r²SCAN+U shifted to the HSE06 gap predicts that RhNiCdF$_{6}$ (P$\bar{3}$1c) has an ordinary refractive index at 589 nm of 1.66 and a refractive index for 589 nm light polarised parallel to the c-axis of 1.62. r²SCAN+U shifted to the HSE06 gap predicts that VSrBaF$_{6}$ (P$\bar{3}$1c) has an ordinary refractive index at 589 nm of 1.48 and a refractive index for 589 nm light polarised parallel to the c-axis of 1.46. r²SCAN+rVV10 shifted to the HSE06 gap predicts that CrRbTe$_{2}$ (P$\bar{3}$m1) has an ordinary refractive index at 589 nm of 3.08 and a refractive index for 589 nm light polarised parallel to the c-axis of 3.37. r²SCAN+rVV10 shifted to the HSE06 gap gives ZnYCsSe$_{3}$ (Cmcm) a refractive index n$_{a}$ at 589 nm of 2.45, an index of refraction for b-polarized light (589 nm) of 2.32 and a refractive index for 589 nm light polarised parallel to the c-axis of 2.46. r²SCAN+U shifted to the HSE06 gap predicts that Ni$_{5}$O$_{12}$As$_{2}$ (C2) has an index of refraction for b-polarized light (589 nm) of 2.13, a principal index of refraction at λ = 589 nm with vibration direction 45° from c of 2.13 and an index of refraction at 38° to the a-axis for a wavelength of 589 nm of 2.57. r²SCAN shifted to the HSE06 gap predicts that Bi$_{2}$FrF$_{7}$ (Cmmm) has a refractive index n$_{a}$ at 589 nm of 1.69, an index of refraction for b-polarized light (589 nm) of 1.71 and a refractive index for 589 nm light polarised parallel to the c-axis of 1.74. r²SCAN+rVV10 shifted to the HSE06 gap predicts that RhICl$_{2}$ (C2/m) has a principal index of refraction at λ = 589 nm with vibration direction 23° from c of 2.46, an index of refraction at 36° to the a-axis for a wavelength of 589 nm of 2.84 and an index of refraction for b-polarized light (589 nm) of 2.94. r²SCAN shifted to the HSE06 gap predicts that RhBa$_{2}$Rb$_{3}$O$_{6}$ (C2/m) has an index of refraction at 35° to the a-axis for a wavelength of 589 nm of 1.50, a principal index of refraction at λ = 589 nm with vibration direction 44° from c of 1.87 and a refractive index at 589 nm for light polarized at 38° to b of 2.14. r²SCAN+rVV10 shifted to the HSE06 gap gives C$_{34}$H$_{38}$N$_{4}$O$_{2}$ (P$\bar{1}$) an index of refraction at 45° to the a-axis for a wavelength of 589 nm of 0.00, a refractive index n for 589 nm light polarised in a different direction, also at 45° to [100] of 1.51 and a refractive index at 589 nm for light polarized at 24° to b of 2.00. r²SCAN shifted to the HSE06 gap gives Ho3CuSiS7 (P63) an ordinary refractive index at 589 nm of 2.74 and a refractive index for 589 nm light polarised parallel to the c-axis of 2.65. r²SCAN+rVV10 shifted to the HSE06 gap gives Ag$_{2}$Na$_{3}$RbSb$_{2}$ (Pm) an index of refraction for b-polarized light (589 nm) of 3.67, an index of refraction at 34° to the a-axis for a wavelength of 589 nm of 3.30 and a principal index of refraction at λ = 589 nm with vibration direction 45° from c of 4.98. r²SCAN+rVV10 shifted to the HSE06 gap gives RuGd$_{7}$I$_{12}$ (R$\bar{3}$) an ordinary refractive index at 589 nm of 2.49 and a refractive index for 589 nm light polarised parallel to the c-axis of 2.19. r²SCAN+rVV10 shifted to the HSE06 gap gives NaPH$_{2}$Se$_{2}$ (C2/m) an index of refraction for b-polarized light (589 nm) of 1.94, an index of refraction at 35° to the a-axis for a wavelength of 589 nm of 2.10 and a principal index of refraction at λ = 589 nm with vibration direction 20° from c of 2.45. r²SCAN+rVV10 shifted to the HSE06 gap predicts that C16H16N2O2Pd (P21/c) has a n (λ = 589 nm, E nearly ⊥ ab) of 1.73, an index of refraction for b-polarized light (589 nm) of 1.98 and an index of refraction at 7° to the a-axis for a wavelength of 589 nm of 2.48. r²SCAN+rVV10 shifted to the HSE06 gap predicts that C$_{3}$H$_{10}$N$_{9}$NaO$_{5}$ (Pc) has an index of refraction for b-polarized light (589 nm) of 1.54, an index of refraction at 15° to the a-axis for a wavelength of 589 nm of 1.76 and a principal index of refraction at λ = 589 nm with vibration direction 17° from c of 1.86. r²SCAN+rVV10 shifted to the HSE06 gap predicts that UTl$_{2}$S$_{2}$F$_{2}$ (C2/m) has an index of refraction at 21° to the a-axis for a wavelength of 589 nm of 2.41, a principal index of refraction at λ = 589 nm with vibration direction 18° from c of 2.91 and an index of refraction for b-polarized light (589 nm) of 3.08. r²SCAN+U shifted to the HSE06 gap predicts that Mn$_{2}$MgSb$_{4}$O$_{12}$ (P1) has a refractive index at 589 nm for light polarized at 47° to b of 1.98, a principal index of refraction at λ = 589 nm with vibration direction 26° from c of 2.04 and an index of refraction at 50° to the a-axis for a wavelength of 589 nm of 2.07. r²SCAN shifted to the HSE06 gap+SOC predicts that C$_{3}$H$_{7}$Br$_{2}$NO$_{2}$Pb (P2$_{1}$/c) has an index of refraction at 589 nm for light polarized perpendicular to the ab-plane of 1.97, an index of refraction for b-polarized light (589 nm) of 2.01 and a refractive index n$_{a}$ at 589 nm of 2.32. r²SCAN+rVV10 shifted to the HSE06 gap predicts that C11H19ClN2Pd (P-1) has an index of refraction at 35° to the a-axis for a wavelength of 589 nm of 1.66, a principal index of refraction at λ = 589 nm with vibration direction 26° from c of 1.88 and a refractive index at 589 nm for light polarized at 52° to b of 1.92. r²SCAN+rVV10 shifted to the HSE06 gap predicts that ZrDy$_{3}$Rb$_{3}$S$_{8}$ (R$\bar{3}$m) has an ordinary refractive index at 589 nm of 2.41 and a refractive index for 589 nm light polarised parallel to the c-axis of 2.21. As measured, Lu2O3 (Ia-3) has a refractive index of 1.93 (ceramic, at 532 nm) and a refractive index of 1.9349 (single crystal, at 589.3 nm, small-prism refractometry). r²SCAN shifted to the HSE06 gap gives A-type lutetia (P$\bar{3}$m1) an ordinary refractive index at 589 nm of 2.07 and a refractive index for 589 nm light polarised parallel to the c-axis of 2.03. In experiments on NbRbB2O6 (phase not stated), the refractive index is 1.802 (at 589 nm, greatest principal value) and the refractive index is 1.777 (at 589 nm, middle principal value). r²SCAN shifted to the HSE06 gap predicts that NbRbB$_{2}$O$_{6}$ (Pmn2$_{1}$) has a refractive index n$_{a}$ at 589 nm of 1.78, an index of refraction for b-polarized light (589 nm) of 1.81 and a refractive index for 589 nm light polarised parallel to the c-axis of 1.79. r²SCAN shifted to the HSE06 gap predicts that Th$_{2}$La$_{2}$O$_{7}$ (P$\bar{4}$m2) has an ordinary refractive index at 589 nm of 2.07 and a refractive index for 589 nm light polarised parallel to the c-axis of 2.05. r²SCAN+U shifted to the HSE06 gap gives Co$_{11}$CuO$_{16}$ (P2/m) an index of refraction for b-polarized light (589 nm) of 2.76, an index of refraction at 23° to the a-axis for a wavelength of 589 nm of 2.81 and a principal index of refraction at λ = 589 nm with vibration direction 23° from c of 2.93.